First-principles data

InSbO$_{3}$ [No. 160]
functional: LAK
calculated minimum direct band gap: 4.169 eV

CClF3 [Cmc21], at 2 GPa
functional: r2SCAN+D3(BJ)
calculated minimum direct band gap: 7.194 eV

Al$_{2}$SeSCl$_{2}$ [No. 2]
functional: HSE06+D3
calculated minimum direct band gap: 4.828 eV

zinc orthovanadate (Zn$_{3}$V$_{2}$O$_{8}$) [No. 2]
functional: r²SCAN
calculated minimum direct band gap: 2.951 eV
lab value: Zn3V2O8 (Cmce): band gap 2.96 eV (powder, UV-vis absorption edge with integrating sphere)

HgAu$_{2}$GeTeSSe$_{2}$ [No. 1]
functional: HISS
remark: doubtful: it relaxed to a cell whose proportions differ from the given one's by over 8%
calculated minimum direct band gap: 1.942 eV
harmonic mean of the directional hole effective masses: 0.679 mₑ

CaNaAt$_{3}$ [No. 194], pressurized to 3 GPa
functional: RS-DDH
calculated minimum direct band gap: 2.844 eV

ordered GaTe$_{0.5}$S$_{0.5}$ [No. 186], +2.4% biaxial strain in (0001), no Poisson relaxation
functional: LDA
calculated minimum direct band gap: 0.725 eV

magnesium orthosilicate (Mg$_{2}$SiO$_{4}$) [No. 122], pressurized to 6 GPa
functional: DD-r2SCANH
calculated minimum direct band gap: 9.543 eV
lab value: Mg2SiO4 (forsterite, Pnma) at ambient pressure: band gap 8.8 eV (298 K, approximate value)

Cs2MgSnTe4 [I-42m]
functional: r²SCAN
calculated minimum direct band gap: 1.747 eV

SrCaGe2Se4 [P2/m], +1.2% biaxial strain in the (001) plane
functional: HSE06
calculated minimum direct band gap: 1.932 eV

LuCsS$_{2}$ [No. 166]
functional: PBEsol
calculated minimum direct band gap: 2.563 eV

iodyl fluoride (IO$_{2}$F) [No. 9], (010) plane strained biaxially by +1%
functional: QSGW
calculated minimum direct band gap: 5.067 eV

CaLiCO$_{3}$F [No. 187]
functional: evGW0@r2SCAN
calculated minimum direct band gap: 7.025 eV

ordered Zr$_{0.25}$Ti$_{0.75}$S$_{2}$ [No. 166], pressurized to 3 GPa
functional: HSE06
calculated minimum direct band gap: 0.226 eV

Bi$_{3}$O$_{4}$Cl [No. 123]
functional: HSE06
calculated minimum direct band gap: 2.542 eV

AuPS$_{2}$ [No. 8], uniaxial strain ε = +0.8% along [001]
functional: MGGAC
calculated minimum direct band gap: 1.079 eV